Simulation summary

BaSrCuSb (space group #216) | DFT (PBEsol) | volume per atom: 31 A^3/atom
wolframite-type magnesium molybdate (space group #13) | HISS | theoretical widest band gap in the vicinity of the Fermi level: 4.883 eV | theoretical occupied-unoccupied gap: 4.883 eV [observed: MgMoO4 (C2/m): optical gap = 4.97 eV (the energy at which the edge's Urbach tails converge, from 100 to 500 K, by optical absorption, on a single crystal)]
zinc-blende cadmium sulphide (space group #216), Cr$_{\mathrm{Cd}}$ defect, 1/16 substitution | DFT (r2SCAN) (remark: doubtful: the run may have ended in a false, metastable or unconverged electronic or spin state) | substitutional energy: 0.8 eV
CaCuBi (space group Pnma), (010) surface, 9.2 Å film | PBEsol+D3(BJ) (remark: doubtful: it includes the strain energy of another functional's geometry) | E$_{surf}$: 1.3 J/m^2